DFT results

Compound, Space group, System, experiment, Theory, Remark, Result
Si6C5Sn, P3m1, at 0.5 GPa, -, r²SCAN+rVV10, -, change in volume -0.631 %
monoclinic intermetallic Pd3PtNi6, "Pm, No. 6", "Pm ordered phase, 18% dissimilar pairs", -, EAM (force field), -, volume 12.5 Å³ per atom
tetragonal intermetallic V6MoFe, "P4/mmm, No. 123", -, -, DFT-LDA, -, density of states within about 0.2 eV of the Fermi level 0.991 states/eV per atom
orthorhombic Fr9Bi2Sb (francium bismuth antimonide), "Immm, No. 71", -2.25% biaxial (010) strain at constant perpendicular cell length, -, r2SCAN meta-GGA, -, computed band gap 0.33 eV
monoclinic ScAg3As2O8, "C2/m, No. 12", -, -, HSE06 hybrid DFT, -, lattice constant a 9.103 Å; lattice constant b 5.784 Å; lattice constant c 7.254 Å; density 5.635 g/cm³; mean distance to the nearest neighbour 1.842 Å; β of the conventional cell 94.11 °
Hf2VS2Se4, Cm, on the lattice of Hf2TaS2Se4, -, DFT-LDA, -, density of states within about 0.2 eV of the Fermi level 0.510 states/eV per atom; spin polarisation near the Fermi level 82.35 %; largest spin moment on one atom 1.153 μB
orthorhombic intermetallic Au7AgCuSn3, "Imm2, No. 44", uniaxial strain ∥ [010]: -1.2%, -, r2SCAN meta-GGA, -, lattice constant a 4.215 Å; lattice constant b 4.185 Å; lattice constant c 25.09 Å; density 14.30 g/cm³; mean distance to the nearest neighbour 2.918 Å; shortest distance from Cu to its first shell of neighbours 2.855 Å
hexagonal intermetallic LuAu2, "P6/mmm, No. 191", uniaxial strain ∥ [0001]: +1.2%, -, OFR2, -, "density of states within about 0.2 eV of the Fermi level 0.594 states/eV per atom; mean Fermi velocity 5.971 10⁵ m/s; energy relative to the unstrained cell 0.532 meV/atom; uniaxial stress, positive in tension 1.294 GPa"
trigonal Ga3Al3P4Sb2, "P3m1, No. 156", -, -, r²SCAN+rVV10, doubtful: the gap is so narrow that the bands may be inverted, hole mass (harmonic mean over directions) 0.236 m_e
rhombohedral Ba3Sc4O9 (barium scandium oxide), "R-3, No. 148", (0001)-plane biaxial strain: -3%, -, DFT (PBEsol), -, "energy relative to the unstrained cell 25.45 meV/atom; mean in-plane stress, positive in tension -9.774 GPa"
tetragonal CsNaBr2 (cesium sodium bromide), "P4/nmm, No. 129", (001)-plane biaxial strain: +1.5%, -, PET-OMAD-S (machine-learned potential), -, volume 38.4 Å³ per atom
trigonal W3VS7Te, "P3m1, No. 156", spin-restricted, -, r²SCAN+D3(BJ), doubtful: it includes the strain energy of another functional's geometry, energy relative to the ferromagnetic start 125.7 meV per V atom
monoclinic Pd5Si2 (palladium silicide), "C2/c, No. 15", at 8 GPa, -, r2SCAN meta-GGA, -, density of states within about 0.4 eV of the Fermi level 0.298 states/eV per atom
tetragonal MgBi2O6 (magnesium bismuth oxide), "P-421m, No. 113", -, -, MACE-MPA-0 (machine-learned potential), -, bulk modulus 108 GPa
cubic intermetallic TiMnFePt, "F-43m, No. 216", (001)-plane biaxial strain: +0.75%, -, MACE-MPA-0 (machine-learned potential), -, "energy relative to the unstrained cell 0.473 meV/atom; mean in-plane stress, positive in tension 0.743 GPa"
tetragonal intermetallic Ni8Zr5Ti3, "I4/mmm, No. 139", strained +2.25% in shear between [100] and [001], -, DFT (PBEsol), -, density of states within about 0.4 eV of the Fermi level 1.137 states/eV per atom; energy relative to the unstrained cell 0.786 meV/atom; shear stress 0.747 GPa
rhombohedral Ag2MgC2O6, "R-3, No. 148", -, -, rSCAN, doubtful, hole mass (harmonic mean over directions) 4.102 m_e
cubic Ni3AuS (nickel gold sulfide), "Pm-3m, No. 221", -, -, r²SCAN+rVV10, -, formation energy -0.02 eV per atom
orthorhombic Co2C (cobalt carbide), "Pnnm, No. 58", uniaxial strain ∥ [100]: -1.5%, unstrained Co2C (Pnnm): volume 9.38 Å³/atom (diffraction), r2SCAN meta-GGA, -, volume 8.9 Å³ per atom
monoclinic MgSiO3, "P21/c, No. 14", (100)-plane biaxial strain: +3%, -, DFT-LDA, -, mean electron effective mass 0.43 electron masses
Nb5Ga2C3, R-3m, -, -, mBEEF, doubtful: it includes the strain energy of another functional's geometry, formation energy -0.61 eV per atom
SrIrRhO6, P-31m, -, -, PBEsol+DMFT, -, largest lasting moment of a d shell in the paramagnet 0.256 μB; largest instantaneous moment of a d shell 1.369 μB; mass enhancement of the quasiparticles 1.118
tetragonal BaAg2InSe4 (barium silver indium selenide), "I-42m, No. 121", -, -, DFT (PBEsol), -, density of states within about 0.2 eV of the Fermi level 0.314 states/eV per atom; shear modulus (Hill average) 17.59 GPa; Young's modulus (Hill average) 46.96 GPa; elastic constant C11 95.15 GPa; elastic constant C12 62.95 GPa; elastic constant C13 26.21 GPa
triclinic CH3F2NOS, "P-1, No. 2", -, -, r²SCAN+D4, doubtful, hole mass (harmonic mean over directions) 7.145 m_e